At the r²SCANh level, the (1 1 0) surface plane of Sc₂AlN₃ (I4/mmm, tetragonal) (4.4-Å-thick slab) shows an ionization potential of 4.06 eV.
According to EAM (force field), the (112̄0) surface plane of AgAl (P6̄m2, hexagonal) (5.8-Å-thick slab) has a surface energy of 1.11 J/m².
At the PBEsol level, the neutral point defect Sb_{Al} (site 5 of 5) in Al₅PAs₃Sb (R3m, rhombohedral) (relative to the pure elements, supercell of 70 atoms) shows a defect formation energy of 2.36 eV.
According to PET-OMat-S+D3(BJ) (machine-learned potential), HfGe₂N₄ (Fd3̄m, cubic) has an energy of mixing from Ge3N4 and Hf3N4 in the Fd-3m structure of 180.1 meV/atom.
At the PBEsol level, TaSiC2 (R3m) shows an elastic constant C13 of 110.0 GPa, an elastic constant C33 of 398.9 GPa, an elastic constant C44 of 49.25 GPa, a Poisson's ratio (Hill average) of 0.309, a longitudinal speed of sound in a polycrystal of 6.466 km/s and a transverse speed of sound in a polycrystal of 3.400 km/s.
At the r2SCAN level, a (0001)-cut slab of Co (roughly 8 Å in thickness, outermost Co sites occupied by Pd) shows a net moment of 1.11 μB per atom.
At the HSE06@PBE level, a 2D sheet of 4H-CdI₂ (1-layer slab) shows an electron affinity of 3.56 eV.
According to PBE, the (101̄0) surface plane of PdNiSi (P6̄2m, hexagonal) (21.3-Å-thick slab) has a mean distance to the nearest neighbour of 2.365 Å, a distance between the film's outermost nuclei of 19.94 Å and a shortest distance between two atoms of 2.281 Å.
At the LDA level, the (1 0 0) surface plane of β-Ga₂O₃ (C2/m, monoclinic) (5.9-Å-thick slab) shows a surface energy of 0.71 J/m².
According to HSE06@PBE, the point defect Se_{S} in RbLaS₂ (R3̄m, rhombohedral) (substitution level 1/14) has a calculated widest gap near the Fermi level of 3.916 eV and a calculated gap between filled and empty levels of 3.916 eV. Measurements on RbLaS2 (R-3m) find a band gap of 3.84 eV (doped, band edge in photoluminescence excitation).
According to AM05+U, VTaO₄ (Pmn2₁, orthorhombic) has a density of states within about 0.4 eV of the Fermi level of 0.230 states/eV per atom, a spin polarisation near the Fermi level of 58.26 % and a largest spin moment on one atom of 1.869 μB.
At the PBEsol level, the (1 0 0) surface plane of Bi₂Se₃ (Pnma, orthorhombic) (17.5-Å-thick slab) shows an electron affinity of 4.34 eV.
At the HSE06@PBE level, anatase-type ZrO2 (I41/amd) shows a calculated band gap of 5.99 eV. Measurements on ZrO2 (phase not stated) find a band gap of 5.8 eV.
According to r2SCAN, Cu3TaSeS3 (R3m) has a volume of 21.2 Å³ per atom.
At the PBE+D3(BJ) level, the (1 1 0) surface plane of BaMg₂Tl (Fm3̄m, cubic) (5.4-Å-thick slab) (remark: doubtful: it includes the strain energy of another functional's geometry) shows a surface energy of 0.50 J/m².
At the PBE level, Zr substituting for Hf in HfNb2CN2 (P-3m1) (1 in 4) shows a density of states within about 0.4 eV of the Fermi level of 0.360 states/eV per atom.